Computed values

compound & symmetry & system & measured & functional & remark & result \\
\hline
ordered In₂Al₀.₅Ga₀.₅N₂Sb & P1 & - & - & DFT (PBEsol) & - & mean atomic volume 18.1 Å³ per atom \\
ordered WTiTe₂.₅Se₁.₅ & Pm & - & - & r2SCAN+rVV10 & - & average DOS within approximately ±0.4 eV of the Fermi level 0.363 states/eV per atom \\
ordered MgHf₀.₅Ti₀.₅O₃ & R3 & -1.5% uniaxial strain parallel to [0001] & - & hybrid DFT (HSE06) & - & computed band-gap energy 5.42 eV \\
Zr₂PtCuAl₄ & Amm2 & - & - & DFT (PBEsol) & - & average DOS within approximately ±0.2 eV of the Fermi level 0.553 states/eV per atom; G_H 66.58 GPa; Hill-averaged Young's modulus 171.9 GPa; VRH Poisson's ratio 0.291; longitudinal sound velocity v_l (polycrystalline) 5.704 km s⁻¹; polycrystalline transverse sound velocity 3.099 km s⁻¹ \\
RbCdSbBr₃Cl₃ & P1 & uniaxially strained by +1.6% along [100], zero transverse strain & - & SCAN & - & computed band-gap energy 3.40 eV \\
Cd₂Mg₅O₇ & R3m & - & - & MACE-MPA-0 (machine-learned potential) & - & lowest ω_opt(Γ) (< 0 if imaginary) 29.15 cm^-1 \\
gallium vanadate (GaVO₄) & I4̄ & - & - & hybrid DFT (HSE06) & - & computed band-gap energy 5.10 eV \\
Ba2CrNbS6 & Fm-3m & - & - & rev-vdW-DF2 & not the ground state & net magnetic moment μ 0.30 μB per atom \\
NbTiCN & R3m & at 7.5 GPa & - & optB88-vdW & - & mean atomic volume 10.2 Å³ per atom \\
ScSb₃SeTe₅ & R3m & - & - & B3LYP & - & computed smallest direct gap 0.847 eV \\
Ca₂ThTeS₃ & Amm2 & - & - & DFT (r2SCAN) & - & average nearest-neighbor distance around S (CN = 4) 2.860 Å \\
BaCaPtAl & R3m & - & - & SCAN & doubtful: it includes the strain energy of another functional's geometry & E_f -0.77 eV/atom \\
Au₄Sc & I4/m & - & - & DFT (r2SCAN) & - & bulk resistivity at room temperature 11.1 micro-ohm cm \\
L10 CoPt & P4/mmm & uniaxially strained by +2.4% along [110], zero transverse strain & unstrained CoPt (P4/mmm): net moment = 1.2 μB/atom & LAK & - & net magnetic moment μ 1.25 μB per atom \\
KLaIn₂I₅Cl & P1 & - & - & PET-MAD-S 1.6 (machine-learned potential) & - & E_f -1.47 eV/atom \\
HfZn₃ & Pm3̄m & - & - & HISS & without LO-TO splitting & highest Γ-point phonon frequency 195 cm^-1 \\